- Ti2Pt2SSe7 (space group P3m1), neutral Pt vacancy (site 2 of 2), 36-atom cell: HSE06+D3(BJ) (remark: doubtful: the average over energy may be far from the value at the Fermi level itself, and can even change the other way) D(E) averaged from about 0.4 eV below to about 0.4 eV above E_F 0.153 states/eV per atom
- TiPd4 (space group No. 87), neutral point defect v_Ti, 30-atom cell: hybrid DFT (HSE06) D(E) averaged from about 0.4 eV below to about 0.4 eV above E_F 0.546 states/eV per atom
- Mn3Ge (space group Pm-3m): hybrid DFT (HSE06) D(E) averaged from about 0.4 eV below to about 0.4 eV above E_F 0.410 states/eV per atom, spin polarization P close to the Fermi level -43.11 %, highest spin moment of any atom 3.283 μ_B; vs experimental value: Mn3Ge (P63/mmc): ordered moment 2.5 μB (for Mn, roughly, at 100 K, by neutron diffraction, on a powder)
- Cu3Si (space group No. 12), point defect Zn_Si, 1 in 8: DFT-PBEsol D(E) averaged from about 0.4 eV below to about 0.4 eV above E_F 0.295 states/eV per atom
- Hf6ZrN7 (space group C2/m): OFR2 D(E) averaged from about 0.4 eV below to about 0.4 eV above E_F 0.312 states/eV per atom
- Au4Cu3In (space group No. 12), neutral point defect Au_In, 32-atom cell: DFT (r2SCAN) (remark: doubtful) D(E) averaged from about 0.4 eV below to about 0.4 eV above E_F 0.306 states/eV per atom
- ScTiCu4Al2 (space group No. 70), neutral point defect v_Cu, 32-atom cell: hybrid DFT (HSE06) D(E) averaged from about 0.4 eV below to about 0.4 eV above E_F 0.243 states/eV per atom
- MnRh2In (space group No. 123), neutral point defect In_Rh, under -1% of biaxial strain in the (001) plane, 32-atom cell: DFT (r2SCAN) D(E) averaged from about 0.4 eV below to about 0.4 eV above E_F 0.329 states/eV per atom, spin polarization P close to the Fermi level 31.16 %, M_tot per cell 37 μ_B, highest spin moment of any atom 4.009 μ_B
- Ta5B2Si (space group No. 69), point defect Sn_Si, 1 in 4: DFT (r2SCAN) D(E) averaged from about 0.4 eV below to about 0.4 eV above E_F 0.307 states/eV per atom
- Au3Ag5In4 (space group No. 156), neutral point defect Ag_In (site 2 of 4), 48-atom cell: r2SCAN+D3(BJ)-ATM D(E) averaged from about 0.4 eV below to about 0.4 eV above E_F 0.278 states/eV per atom
- ZrIr2In (space group No. 123), point defect Ta_Zr, 1 in 8: BEEF-vdW D(E) averaged from about 0.4 eV below to about 0.4 eV above E_F 0.448 states/eV per atom
- ordered Sn0.5Si3.5Ge3C (space group No. 44), neutral point defect Cu_i, 32-atom cell: N12 D(E) averaged from about 0.4 eV below to about 0.4 eV above E_F 0.203 states/eV per atom
- Cu6CrO8 (space group No. 225), neutral point defect F_i, 30-atom cell: DFT (r2SCAN) (remark: doubtful: the cells may be in different spin or electronic states, so their differences needn't come from the stated change) D(E) averaged from about 0.4 eV below to about 0.4 eV above E_F 0.216 states/eV per atom, spin polarization P close to the Fermi level 15.29 %, M_tot per cell 5.084 μ_B, highest spin moment of any atom 2.407 μ_B
- Zr5MnSb3 (space group No. 193), point defect Nb_Zr (8-fold site), 1 in 20: r2SCAN+rVV10 D(E) averaged from about 0.4 eV below to about 0.4 eV above E_F 0.657 states/eV per atom, spin polarization P close to the Fermi level -9.64 %, M_tot per cell 11.45 μ_B, highest spin moment of any atom 3.537 μ_B
- RhPt2Zn4 (space group No. 139), neutral point defect Rh_Zn, 28-atom cell: DFT-PBEsol D(E) averaged from about 0.4 eV below to about 0.4 eV above E_F 0.380 states/eV per atom
- Mn2AgSnSe4 (space group No. 121), neutral point defect v_Sn, 32-atom cell: DFT (r2SCAN) D(E) averaged from about 0.4 eV below to about 0.4 eV above E_F 0.061 states/eV per atom, M_tot per cell 0.000 μ_B, highest spin moment of any atom 4.228 μ_B
- Y8GaGe3Te4 (space group R-3m), As substituting for Ge, 1 in 6: DFT (r2SCAN) D(E) averaged from about 0.4 eV below to about 0.4 eV above E_F 0.338 states/eV per atom
- Pd5Se8 (space group I-4m2), neutral Se vacancy (3-fold site), 26-atom cell: HSEsol D(E) averaged from about 0.4 eV below to about 0.4 eV above E_F 0.283 states/eV per atom
- Mg2Pd5PtB (space group No. 107): hybrid DFT (HSE06) D(E) averaged from about 0.4 eV below to about 0.4 eV above E_F 0.223 states/eV per atom
- D022 VAl3 (space group I4/mmm), Sr substituting for V, 1 in 9: BEEF-vdW D(E) averaged from about 0.4 eV below to about 0.4 eV above E_F 0.350 states/eV per atom
- ordered ZrCuGe0.5Si0.5P (space group No. 115), point defect Na_Zr, 1 in 8: DFT (r2SCAN) D(E) averaged from about 0.4 eV below to about 0.4 eV above E_F 0.224 states/eV per atom
- 1T'-TaTe2 (space group No. 12): HSE06+D3(BJ) D(E) averaged from about 0.4 eV below to about 0.4 eV above E_F 0.305 states/eV per atom
- Y3PdNiCuAl3 (space group No. 143), neutral point defect Ni_Al, 27-atom cell: r2SCAN+rVV10 D(E) averaged from about 0.4 eV below to about 0.4 eV above E_F 0.677 states/eV per atom
- La3In4Ge (space group No. 140), neutral point defect v_Ge, 32-atom cell: r2SCAN+SOC D(E) averaged from about 0.4 eV below to about 0.4 eV above E_F 0.586 states/eV per atom
- YMn2Ge2 (space group No. 139): DFT-PBEsol D(E) averaged from about 0.4 eV below to about 0.4 eV above E_F 0.590 states/eV per atom, spin polarization P close to the Fermi level -14.53 %, highest spin moment of any atom 2.013 μ_B; vs experimental value: ordered moment 2.23 μB (for Mn, 2 K, neutron powder diffraction)
- AlPt13Pd2 (space group No. 38), close pair: hybrid DFT (HSE06) D(E) averaged from about 0.4 eV below to about 0.4 eV above E_F 0.869 states/eV per atom
- ZnV2O4 (space group No. 141), point defect Zr_V, 1 in 8: DFT-PBEsol D(E) averaged from about 0.4 eV below to about 0.4 eV above E_F 0.515 states/eV per atom, spin polarization P close to the Fermi level 1.08 %, M_tot per cell 1.433 μ_B, highest spin moment of any atom 1.645 μ_B
- In3S4 (space group No. 141): r2SCAN+D3(BJ)-ATM D(E) averaged from about 0.4 eV below to about 0.4 eV above E_F 0.323 states/eV per atom
- Nb4W3C3N4 (space group No. 156), point defect As_N (site 4 of 4), 25% As: DFT (r2SCAN) D(E) averaged from about 0.4 eV below to about 0.4 eV above E_F 0.262 states/eV per atom
- TbMn2Si2 (space group No. 139), point defect Mg_Mn, 1 in 10: DFT-PBEsol (remark: not the ground state) D(E) averaged from about 0.4 eV below to about 0.4 eV above E_F 1.776 states/eV per atom, spin polarization P close to the Fermi level -67.34 %, M_tot per cell 46.09 μ_B, highest spin moment of any atom 5.954 μ_B
- Hf2WGa3 (space group No. 166): N12 D(E) averaged from about 0.4 eV below to about 0.4 eV above E_F 0.539 states/eV per atom
- Sr3In8Sn3 (space group C2/m), neutral Sn vacancy (12-fold site), 28-atom cell: hybrid DFT (HSE06) D(E) averaged from about 0.4 eV below to about 0.4 eV above E_F 0.343 states/eV per atom